DFT results

compound  symmetry  system  method  result  experimental value
rock-salt SrSe  Fm-3m  -2.4% biaxial strain in the (001) plane  hybrid DFT (HSE06)  calculated min. direct gap 3.624 eV  unstrained SrSe (NaCl type, Fm-3m): smallest direct gap 4.47 eV (single crystal, 2 K, direct gap at X point)
CdO₃Sr₂  #71  -  r2SCAN+D3(BJ)  calculated min. direct gap 2.771 eV  -
ordered PtS₀.₅Se₀.₅  #115  ε = -3% along [110], all other strain components zero  hybrid DFT (HSE06)  calculated min. direct gap 1.529 eV; strain energy Es 7.880 meV atom⁻¹; tension-positive uniaxial stress -4.186 GPa  -
Y2ScGaN4  Pmmm  -  hybrid DFT (HSE06)  calculated min. direct gap 1.526 eV  -
BiS₃SeTl₂Y  #6  -  DFT (LDA)  calculated min. direct gap 1.241 eV  -
MgTe  #166  -  HSE06+D3(BJ)  calculated min. direct gap 2.888 eV  MgTe (F-43m): band gap 3.6 eV
As₂GaIn₂Sb  #8  -  hybrid DFT (HSE06)  calculated min. direct gap 0.163 eV  -
Sc₂Se₂Te  #71  (100)-plane biaxial strain: +0.5%  HSE12  calculated min. direct gap 2.436 eV  -
Be2Cd2STe3  Pmm2  -  MS-PBEl  calculated min. direct gap 1.377 eV  -
ordered MgS₀.₅Te₀.₅  #156  -  B3LYP  calculated min. direct gap 2.818 eV  -
ordered CdS₀.₂₅Se₀.₇₅  #31  at a pressure of 4.5 GPa  DFT (r2SCAN)  calculated min. direct gap 1.388 eV  -
CdSe₃Zn₂  #156  at a pressure of 1.5 GPa  GW (G0W0@HSE06)  calculated min. direct gap 2.304 eV  -
OPb  #87  strained +3.6% in shear between [100] and [001]  optB86b-vdW  calculated min. direct gap 1.566 eV  unstrained OPb (P4/nmm): smallest direct gap 2.84 eV (300 K, optical absorption)
La2WN4  Fddd  -  vdW-DF2  calculated min. direct gap 1.629 eV  -
Mg2Cd2S3Te  R3m  -  HISS  calculated min. direct gap 1.752 eV  -
MgAg2SnS4  P-42m  -  hybrid DFT (HSE06)  calculated min. direct gap 1.658 eV  -